Formula; Symmetry; Case; Theory; Remark; Result; measured
MgZnSiGeO₆; R3, #146; -; GGA-PBE; -; formation energy referenced to the R3 phases of MgZnGe₂O₆ and MgZnSi₂O₆ 6.238 meV/atom; -
GeSiO4; P-421m; neutral Si vacancy, 24-atom cell; GGA-PBEsol; doubtful: the moment doesn't fit the electron count, so bands are partly filled on this k-mesh; "calculated largest gap near E_F 2.962 eV; calculated occupied-unoccupied gap 0.000 eV"; -
lead zirconate titanate 50/50 (Pb₂ZrTiO₆); Imm2, #44; -; GGA-PBE; -; CBM effective mass 0.94 m_e; -
GaAlN2; P3m1; (11-20) surface, 9.4 Å film; GGA-PBE; doubtful: the cell isn't fully relaxed; conduction band minimum below the vacuum level 3.61 eV; -
CsCl; Pm-3m; Br substituting for Cl, 1 in 16; LDA; -; substitution energy 0.27 eV; -
cobalt metal (Co); Fm3̄m, #225; (110) face, 8.7 Å thick film; GGA-PBEsol; -; net magnetization 1.70 Bohr magnetons per atom; -
NaCl-type lithium bromide(001) surface; -; 8.1 Å thick film; GGA-PBEsol; -; surface energy γ 0.15 J/m²; -
intermetallic AuCuIn₈(010) surface; C222, #21; 6.1 Å thick film; GGA-PBE; doubtful; near-Fermi-level density of states (DOS, window half-width ≈ 0.2 eV) 0.492 states/eV per atom; -
TaWC₂ (tantalum tungsten carbide); P6̄m2, #187; neutral point defect V(W), 32-atom simulation cell; GGA-PBEsol; -; "average outward relaxation of the first-neighbor shell around the defect 0.058 angstrom; largest atomic shift in the host crystal 0.147 angstrom"; -
ZrTiN₂ (zirconium titanium nitride); R3̄m, #166; -; GGA-PBE; -; "cell parameter a 3.139 angstrom; lattice constant c 15.29 angstrom"; -
InGaN₂ (indium gallium nitride); Pmc2₁, #26; (010) face, 5.9 Å thick film; GGA-PBE; -; conduction band minimum below the vacuum level 4.28 eV; -
ilmenite-type sodium niobium oxide(101̄1) surface; R3̄, #148; 4.5 Å thick film; GGA-PBE; -; surface energy γ 0.53 J/m²; -
thortveitite-type indium pyrosilicate; -; -; rSCAN; -; calculated E_g^dir 3.342 eV; -
barium tritelluride (BaTe₃); P4̄2₁m, #113; (100) face, 11.9 Å thick film; GGA-PBEsol; -; "average nearest-neighbour interatomic distance 3.122 angstrom; vertical distance between the film's topmost and bottommost nuclei 11.15 angstrom; shortest interatomic distance 2.972 angstrom"; -
TaWS₃Te; P3m1, #156; neutral point defect V(W), 24-atom simulation cell; rev-vdW-DF2; doubtful; near-Fermi-level density of states (DOS, window half-width ≈ 0.4 eV) 0.564 states/eV per atom; -
Hg₂SeTe(112̄0) surface; P3m1, #156; 8.8 Å thick film; RPBE+D3(BJ); -; conduction band minimum below the vacuum level 3.95 eV; -
SnGeTe₂; P4/mmm, #123; neutral point defect V(Sn), relative to the pure elements, supercell of 32 atoms; r²SCAN; doubtful: it includes the strain energy of another functional's geometry; defect formation energy 0.13 eV; -
Zn₅SeTe₄(100) surface; Imm2, #44; 6.4 Å thick film; PBE+D3; doubtful: it includes the strain energy of another functional's geometry; surface energy γ 0.53 J/m²; -
intermetallic TiCo₂Al(110) surface; P4/mmm, #123; 8.3 Å thick film; vdW-DF-cx; -; work function Φ 4.31 eV; -
BaPbMoWO₈; I4̄, #82; -; r²SCAN; -; cell volume per atom 15.9 Å³ per atom; -
ScInN₂ (scandium indium nitride); -; (112̄0) slab, approx. thickness 7 Å, Y instead of the outermost Sc; GGA-PBE; -; VBM depth below vacuum 4.14 eV; -
Sn7Ge; P-43m; -; GFN1-xTB (tight binding); -; bulk modulus B_0 61 GPa; -
Sb₄SeTe₅; C2/m, #12; free-standing 2D crystal, 1-layer; r²SCAN+D3(BJ); -; VBM depth below vacuum 5.01 eV; -
Mo₃Se₂S₄; P1, #1; -; HSE06@PBE; -; calculated VBM–CBM gap 1.22 eV; -
MnP-type palladium monogermanide(001) surface; -; 6.2 Å thick film; GGA-PBEsol; -; near-Fermi-level density of states (DOS, window half-width ≈ 0.2 eV) 0.506 states/eV per atom; -
delta-molybdenum mononitride; P6₃mc, #186; neutral point defect V(Mo) (site 1 of 2), Mo-rich limit, 32-atom supercell; GGA-PBE; doubtful: it includes the strain energy of another functional's geometry; defect formation energy 0.71 eV; -
K2Na3Cl5; I4/mmm; (100) surface, 6.3 Å film; r²SCAN; -; conduction band minimum below the vacuum level 1.31 eV; -
Si2CGe; R3m; -; SCAN; -; near-Fermi-level density of states (DOS, window half-width ≈ 0.4 eV) 0.136 states/eV per atom; -
NaFeO2; C2/m; Pb substituting for Na, 1 in 8; r²SCAN; doubtful; "net spin magnetization integrated over the cell 0.317 Bohr magnetons; maximum local spin moment 4.037 Bohr magnetons"; -
intermetallic RuAl₂(110) surface; I4/mmm, #139; 8.8 Å thick film; HSE; -; calculated VBM–CBM gap 0.00 eV; bulk RuAl2 (Fddd): band gap 0.3 eV (polycrystal, 95% dense, Arrhenius fit of resistivity above 500 K)
B2 CoFe; Pm3̄m, #221; -; GGA-PBE; -; bulk modulus B_0 194 GPa; bulk modulus 188 GPa (300 K)
CdCN2; C2/m; -; PET-OMat-S (machine-learned potential); -; cell volume per atom 13.7 Å³ per atom; CdCN2 (R-3m): volume 13.10 Å³/atom (diffraction)